Simulation summary

Within r²SCAN, HgZnSeTe (R3m) (remark: doubtful: it includes the strain energy of another functional's geometry) is found to have a heat of formation of -0.41 eV per atom.
Within HSE06@PBE, a slab cut parallel to the (001) plane of NaCl (t ≈ 14 Å, outermost Na atoms replaced with K) is found to have an IP of 6.56 eV.
Within PBE, a neutral nitrogen vacancy (site 8 of 8) in Si5GeN8 (Pm) (28-atom supercell) (remark: doubtful) is found to have a net spin magnetisation per cell of 0.499 μ_B and a maximum spin magnetic moment on a single atom of 0.107 μ_B.
3R-CuInO2 was studied in SevenNet-0 (machine-learned potential), where its cell volume per atom equals 14.2 Å^3/atom. Experimentally, CuInO2 (R-3m) has a volume of 13.60 Å³/atom (diffraction).
TaW3 (Cmmm) was studied in rev-vdW-DF2 (remark: doubtful: it includes the strain energy of another functional's geometry), where its heat of formation equals -0.06 eV per atom.
Within SCAN, a sulfur dopant on a phosphorus site in MoP (P63/mmc) (25% S-doped) is found to have a DOS near E_F (about ±0.4 eV) of 0.407 states/eV per atom.
Within PBE+D3(BJ), a niobium dopant on a hafnium site in HfVS4 (P-3m1) (1-in-4 replacement) is found to have a lattice parameter a of 3.393 Å, a lattice parameter c of 11.17 Å, an average distance from the dopant site to its 6 nearest neighbors of 2.462 Å and a change in average atomic volume of -2.588 %.
A germanium dopant on an antimony site in La2Sb (I4/mmm) (10% Ge doping, +1.6% biaxial strain in the (001) plane) was studied in PBEsol, where its DOS near E_F (about ±0.4 eV) equals 1.192 states/eV per atom.
Within r²SCAN, the In3GaTe4 (100) surface (I-42m) (12.4 Å thin film) is found to have a surface energy σ of 0.17 J m-2.
Within PET-OMAD-S (machine-learned potential), ZrMoCS (P-6m2) is found to have a bulk modulus B of 185 GPa.
A cadmium dopant on an aluminum site in rhombohedral perovskite LaAlO3 (1-in-8 replacement) was studied in SevenNet-0 (machine-learned potential), where its substitutional energy equals 7.56 eV.
A bismuth dopant on a germanium site (site 2 of 2) in Ge3SiO8 (C2/m) (11.1% Bi-doped) was studied in PBEsol (remark: doubtful), where its theoretical largest energy gap near the Fermi level equals 1.171 eV.
Within PBE+D3(BJ), HZn2PO5 (P-1) (remark: doubtful: it includes the strain energy of another functional's geometry) is found to have a heat of formation of -1.77 eV per atom.
Within r²SCAN, a free-standing 2D crystal of 2H-VS2 (thickness of 4 layers) is found to have a work function of 5.91 eV.
Within PBEsol, Ta4Mo2SiCN4 (Imm2) (remark: doubtful: it includes the strain energy of another functional's geometry) is found to have a ΔE_mix vs. Amm2 Ta2MoCN2 and Amm2 Ta2MoSiN2 of 165.8 meV/atom.
Within HSE06@PBE, CsSb2S4 (P-1) is found to have a theoretical band gap E_g of 2.22 eV. Experiment gives it a band gap of 2.05 eV (experimental gap quoted from McCarthy and Kanatzidis).
Within PBE, a germanium dopant on an aluminum site (8-fold site) in MnNi3Al4 (P4/mmm) (25% Ge-doped) is found to have a DOS near E_F (about ±0.4 eV) of 0.490 states/eV per atom, a spin polarization near the Fermi level of -15.34 %, a net spin magnetisation per cell of 2.012 μ_B and a maximum spin magnetic moment on a single atom of 2.026 μ_B.
Within PBEsol, the CoCuAl3 (11-20) surface (P3m1) (4.0 Å thin film) is found to have a work function of 4.55 eV.
Within LDA, the SiO2 (110) surface (I-4) (18.5 Å thin film) is found to have a mean NN distance of 1.605 Å, a distance between the top and bottom atomic planes of the slab of 17.27 Å and a min. internuclear distance of 1.522 Å.
A copper dopant on a magnesium site (site 1 of 2) in MgZn2O3 (Cm) (1-in-6 replacement) was studied in MACE-MPA-0 (machine-learned potential), where its substitutional energy equals 4.61 eV.
A neutral O vacancy (site 2 of 5) in AlPb2TaO6 (Pmm2) (40-atom cell) was studied in PBEsol, where its average displacement of first-nearest-neighbor atoms away from the defect site equals 0.203 Å and its largest host-atom relaxation distance equals 0.203 Å.
Within LDA, the rutile-type ZrO2 (100) surface (12.3 Å thin film) is found to have a CBM depth below vacuum of 4.29 eV. In experiments on ZrO2 (phase not stated), the electron affinity is 2.5 eV.
Within PBEsol, AuReO4 (I41/a) is found to have a CBM effective mass of 0.53 m0.
A (110) film of PtNiSi2 (about 9 Å thick, with Ir for the outermost Ni) was studied in PBE, where its DOS near E_F (about ±0.2 eV) equals 0.339 states/eV per atom.